GeSi3 (P-6m2) | LDA | V/N: 20 Å^3/atom
rhombohedral calcium bismuth bromide (Ca2BiBr) (R-3m, #166) | HSE06 | V/N: 33 Å^3/atom
tetragonal Ta-Nb-Cu-Al compound TaNbCu3Al3 (P4mm, #99), -3% (001) biaxial strain | HSEsol | V/N: 14 Å^3/atom
tetragonal Zr-Au-Cd compound Zr3Au2Cd (P4/mmm, #123) | LDA | V/N: 19 Å^3/atom
orthorhombic calcium magnesium sulfide (CaMgS2) (Cmcm, #63) | PBEsol | V/N: 22 Å^3/atom
rhombohedral zinc hafnium oxide (ZnHfO3) (R3c, #161) | HSE06 | V/N: 12 Å^3/atom
2H-WSe2, -0.5% [11-20] uniaxial strain | r2SCAN+D3(BJ) | V/N: 20 Å^3/atom; vs experimental value: unstrained WSe2 (P63/mmc): volume 20.15 Å³/atom (diffraction)
trigonal Ni-Li-Cu compound Ni8LiCu3 (P-3m1, #164) | r2SCAN | V/N: 11 Å^3/atom
tetragonal ordered Cs0.5K0.5HI2 (I422, #97) | LDA | V/N: 34 Å^3/atom
cubic lithium calcium cobalt hydride (LiCaCoH6) (F-43m, #216), +2% (110) biaxial strain | MACE-MPA-0 (machine-learned potential) | V/N: 9 Å^3/atom
cubic Pt-Ag compound PtAg3 (Pm-3m, #221) | r2SCAN | V/N: 17 Å^3/atom
rhombohedral In5N4P (R3m, #160), at 10 GPa | PBEsol | V/N: 16 Å^3/atom
InGa2AlN2P2 (Pm) | WC | V/N: 16 Å^3/atom
rhombohedral BaMg2As2O8 (R-3, #148), at 1.5 GPa | SevenNet-l3i5 (machine-learned potential) | V/N: 13 Å^3/atom
orthorhombic ordered Sr0.5Ca0.5Co2Ge2 (Cmmm, #65) | PET-OMat-S (machine-learned potential) | V/N: 17 Å^3/atom
cubic Ba-Ag-La compound BaAg4La (F-43m, #216) | BEEF-vdW | V/N: 26 Å^3/atom
tetragonal tantalum tungsten nitride (TaW2N3) (P4/mmm, #123) | r2SCAN | V/N: 12 Å^3/atom
cubic cesium lead bromide (Cs2PbBr6) (Fm-3m, #225) | PBEsol | V/N: 36 Å^3/atom
rhombohedral Zr-Nb compound Zr6Nb (R-3, #148) | PBEsol | V/N: 21 Å^3/atom
rhombohedral tungsten zirconium carbide (WZrC2) (R-3m, #166) | PBEsol | V/N: 11 Å^3/atom
tetragonal V-Cu-Al compound VCuAl (P4/nmm, #129) | HSE06 | V/N: 13 Å^3/atom
tetragonal Li2GaBS4 (I-4, #82) | MACE-MPA-0+D3(BJ) (machine-learned potential) | V/N: 17 Å^3/atom
tetragonal magnesium indium tin nitride (MgIn2SnN4) (I-42m, #121) | LDA | V/N: 15 Å^3/atom
SbBiTeSe2 (Cm) | PET-MAD-S 1.6+D3(BJ) (machine-learned potential) | V/N: 30 Å^3/atom
LiAg2Al (Fm-3m) | optB88-vdW | V/N: 16 Å^3/atom; vs experimental value: volume 15.74 Å³/atom (diffraction)
rhombohedral In4BAs4Sb (R3m, #160) | PET-MAD-S 1.6 (machine-learned potential) | V/N: 26 Å^3/atom
cubic ordered In0.75Al0.25Sb (P-43m, #215) | PBEsol | V/N: 33 Å^3/atom
YV2Ga2 (I4/mmm), at 5 GPa | HSE06 | V/N: 17 Å^3/atom
trigonal Sn2Ge4SeTe5 (P3m1, #156) | HISS | V/N: 29 Å^3/atom
tetragonal SrMo2Ge2C (P4/mmm, #123) | PBEsol | V/N: 17 Å^3/atom
La2SnN (R-3m) | r2SCAN | V/N: 25 Å^3/atom
tetragonal ordered Sc4ZrZn0.5Hg0.5 (I4/mmm, #139) | HSE06 | V/N: 23 Å^3/atom